First-principles data

Task: estimate the PET-MAD-S 1.6 (machine-learned potential) result for tetragonal WPd [No. 129].
Answer: formation energy 0.07 eV/atom

Task: estimate the vdW-DF-cx result for rhombohedral Zr3Ta4C7 [No. 160] (-4.5% (0001) biaxial strain, out-of-plane dimension fixed).
Answer: electronic density of states near the Fermi level (within about 0.4 eV) 0.258 states/eV per atom

Task: estimate the HSE result for η-manganese(II) nitride (ferromagnetic (110) planes stacked antiferromagnetically).
Answer: total magnetic moment per atom 0.00 μB/atom

Task: estimate the GGA-PBEsol result for trigonal Ir5Ni2Si2Ge2 [No. 156].
Answer: average volume per atom 13.8 Å3/atom

Task: estimate the HSE result for cubic ScAgCu4 [No. 216].
Answer: formation energy -0.20 eV/atom

Q: What does GGA-PBEsol give for orthorhombic Zr4TiTaN6 [No. 38] (+2% (100) biaxial strain, out-of-plane dimension fixed)?
A: The electronic density of states near the Fermi level (within about 0.4 eV) is 0.331 states/eV per atom, the ΔE vs. the undeformed cell is 17.63 meV/atom and the average in-plane stress (tensile positive) is 12.45 GPa.

Task: estimate the r²SCAN result for LaIrAs [I41md] (-1.5% uniaxial strain along [100]).
Answer: average volume per atom 22.1 Å3/atom

Task: estimate the LDA result for trigonal SnW2O8 [No. 164].
Answer: computed band gap Eg 3.95 eV

Task: estimate the PET-OMat-S (machine-learned potential) result for VFe2Pt2 [C2/m].
Answer: formation energy -0.29 eV/atom

Task: estimate the GGA-PBEsol result for hexagonal NaNbTe2 [No. 187].
Answer: harmonic mean of the directional hole effective masses 0.522 m_e

Task: estimate the optB88-vdW result for orthorhombic CsGeI2Br [No. 47].
Answer: elastic-constant Debye temperature TD 142.2 K

Q: What does r²SCAN give for trigonal Nb4W2Mo3 [No. 164]?
A: The lattice parameter a is 4.544 Å, the lattice constant c is 8.391 Å, the crystal density is 11.37 g/cc and the mean nearest-neighbour distance is 2.742 Å.

Task: estimate the r²SCAN result for Ti3Pt3Ge2Si [Imm2] (+0.8% biaxial strain in the (001) plane) (remark: doubtful).
Answer: effective mass of electrons 0.56 m_e

Q: What does r2SCAN+D3(BJ) give for rhombohedral Lu2CCl2 [No. 166] (+2% strain along [1-100], no Poisson relaxation) (remark: doubtful)?
A: The effective mass of electrons is 0.51 m_e.

Q: What does PET-OMat-S (machine-learned potential) give for trigonal CoPdSn2 [No. 164]?
A: The average volume per atom is 18.9 Å3/atom.

Task: estimate the r²SCAN result for tetragonal Co4AgPd [No. 123].
Answer: electronic density of states near the Fermi level (within about 0.2 eV) 0.746 states/eV per atom, electron spin polarization in an energy window around EF -64.80 % and maximum spin magnetic moment on a single atom 1.961 μB

Measurements on ScSi2 (P6/mmm) find a volume of 14.97 Å³/atom (diffraction).
Q: What does r2SCAN+D3(BJ) give for orthorhombic scandium disilicide [No. 63]?
A: The average volume per atom is 16.4 Å3/atom.

Q: What does r2SCAN+D3(BJ) give for orthorhombic carbon subsulfide [No. 64]?
A: The average volume per atom is 20.7 Å3/atom.

Q: What does PBEsol+SOC give for YCo3Ni2 [P6/mmm] (spins parallel)?
A: The total magnetic moment per atom is 0.77 μB/atom.

Task: estimate the GGA-PBEsol result for tetragonal SrAg2S2 [No. 141].
Answer: harmonic mean of the directional hole effective masses 0.407 m_e

Q: What does vdW-DF2 give for monoclinic CrFe3PtNi [No. 6] (remark: doubtful)?
A: The electronic density of states near the Fermi level (within about 0.2 eV) is 0.972 states/eV per atom, the electron spin polarization in an energy window around EF is -24.36 % and the maximum spin magnetic moment on a single atom is 2.519 μB.

Task: estimate the PET-OMat-S (machine-learned potential) result for MnIr3Al2 [P-3m1] (at 20 GPa).
Answer: average volume per atom 12.8 Å3/atom

Task: estimate the MS1 result for SnGeC4 [Cm].
Answer: electronic density of states near the Fermi level (within about 0.2 eV) 0.173 states/eV per atom

Q: What does GGA-PBEsol give for tetragonal Hf2TiRu [No. 123] (+0.75% (001) biaxial strain)?
A: The electronic density of states near the Fermi level (within about 0.2 eV) is 1.357 states/eV per atom, the average Fermi velocity is 2.877 10⁵ m/s, the ΔE vs. the undeformed cell is 1.035 meV/atom and the average in-plane stress (tensile positive) is 1.650 GPa.